DFT results

| crystal | space group | method | result | experimental value |
|---|---|---|---|---|
| 2H-tungsten(IV) selenide | - | r²SCAN+rVV10 | orientation-averaged linear expansion coefficient α(300 K) 7.6 ×10⁻⁶ K⁻¹; mean CLTE, 300 K to 1000 K 7.9 ×10⁻⁶ K⁻¹; mean linear CTE at 300 K (full QHA) 8.0 ×10⁻⁶ K⁻¹; mode-averaged Grüneisen parameter ⟨γ⟩ at T = 300 K 0.47; isochoric temperature derivative of pressure at 300 K 0.87 MPa/K; relative volume increase due to zero-point motion 0.26 % of volume | WSe2 (hexagonal layered, P63/mmc): linear thermal expansion coefficient = 3.5 10⁻⁶/K (monolayer, film, in the basal plane, 291 to 837 K, 4D-STEM nanobeam electron diffraction) |
| SrTa$_{4}$O$_{11}$ | P6$_{3}$22 | r²SCAN | orientation-averaged linear expansion coefficient α(300 K) 4.8 ×10⁻⁶ K⁻¹; mean CLTE, 300 K to 1000 K 5.9 ×10⁻⁶ K⁻¹; mean linear CTE at 300 K (full QHA) 5.0 ×10⁻⁶ K⁻¹; mode-averaged Grüneisen parameter ⟨γ⟩ at T = 300 K 1.11; isochoric temperature derivative of pressure at 300 K 2.6 MPa/K; relative volume increase due to zero-point motion 0.54 % of volume | - |
| Ta | P-421m | r²SCAN | orientation-averaged linear expansion coefficient α(300 K) 5.3 ×10⁻⁶ K⁻¹; mean CLTE, 300 K to 1000 K 5.5 ×10⁻⁶ K⁻¹; mean linear CTE at 300 K (full QHA) 5.5 ×10⁻⁶ K⁻¹; mode-averaged Grüneisen parameter ⟨γ⟩ at T = 300 K 1.47; isochoric temperature derivative of pressure at 300 K 3.3 MPa/K; relative volume increase due to zero-point motion 0.15 % of volume | Ta (Im-3m): Grüneisen parameter = 1.7 (298 K); Ta (β, P-421m): linear thermal expansion coefficient = 6 10⁻⁶/K (film) |
| Ag$_{2}$AlBSe$_{4}$ | I$\bar{4}$ | r²SCAN | orientation-averaged linear expansion coefficient α(300 K) 7.7 ×10⁻⁶ K⁻¹; mean linear CTE at 300 K (full QHA) 8.0 ×10⁻⁶ K⁻¹; mode-averaged Grüneisen parameter ⟨γ⟩ at T = 300 K 0.91; isochoric temperature derivative of pressure at 300 K 1.5 MPa/K; relative volume increase due to zero-point motion 0.50 % of volume; 300 K volume 22.05 A^3/atom | - |
| molybdenum hemicarbide (Mo$_{2}$C) | P$\bar{3}$1m | r²SCAN | orientation-averaged linear expansion coefficient α(300 K) 5.6 ×10⁻⁶ K⁻¹; mean CLTE, 300 K to 1000 K 6.5 ×10⁻⁶ K⁻¹; mean linear CTE at 300 K (full QHA) 5.7 ×10⁻⁶ K⁻¹; electronic contribution to the thermal expansion coefficient 0.1 ×10⁻⁶ K⁻¹; mode-averaged Grüneisen parameter ⟨γ⟩ at T = 300 K 1.89; isochoric temperature derivative of pressure at 300 K 5.1 MPa/K | Mo2C (β, P63/mmc): linear thermal expansion coefficient = 7.8 10⁻⁶/K (mean) |
| Sr$_{2}$Cu$_{3}$O$_{5}$ | Cmmm | r²SCAN | orientation-averaged linear expansion coefficient α(300 K) 11.6 ×10⁻⁶ K⁻¹; mean linear CTE at 300 K (full QHA) 12.2 ×10⁻⁶ K⁻¹; mode-averaged Grüneisen parameter ⟨γ⟩ at T = 300 K 1.32; isochoric temperature derivative of pressure at 300 K 3.5 MPa/K; relative volume increase due to zero-point motion 0.79 % of volume; 300 K volume 13.34 A^3/atom | - |
| Nb$_{4}$O$_{5}$ | P4$_{2}$/nmc | r²SCAN | orientation-averaged linear expansion coefficient α(300 K) 5.5 ×10⁻⁶ K⁻¹; mean CLTE, 300 K to 1000 K 6.7 ×10⁻⁶ K⁻¹; mean linear CTE at 300 K (full QHA) 5.7 ×10⁻⁶ K⁻¹; mode-averaged Grüneisen parameter ⟨γ⟩ at T = 300 K 1.49; isochoric temperature derivative of pressure at 300 K 4.0 MPa/K; relative volume increase due to zero-point motion 0.57 % of volume | - |
| Ti$_{5}$Al$_{2}$C$_{3}$ MAX phase | - | r²SCAN | orientation-averaged linear expansion coefficient α(300 K) 6.6 ×10⁻⁶ K⁻¹; mean CLTE, 300 K to 1000 K 7.8 ×10⁻⁶ K⁻¹; mean linear CTE at 300 K (full QHA) 6.7 ×10⁻⁶ K⁻¹; mode-averaged Grüneisen parameter ⟨γ⟩ at T = 300 K 1.27; isochoric temperature derivative of pressure at 300 K 3.0 MPa/K; relative volume increase due to zero-point motion 0.63 % of volume | - |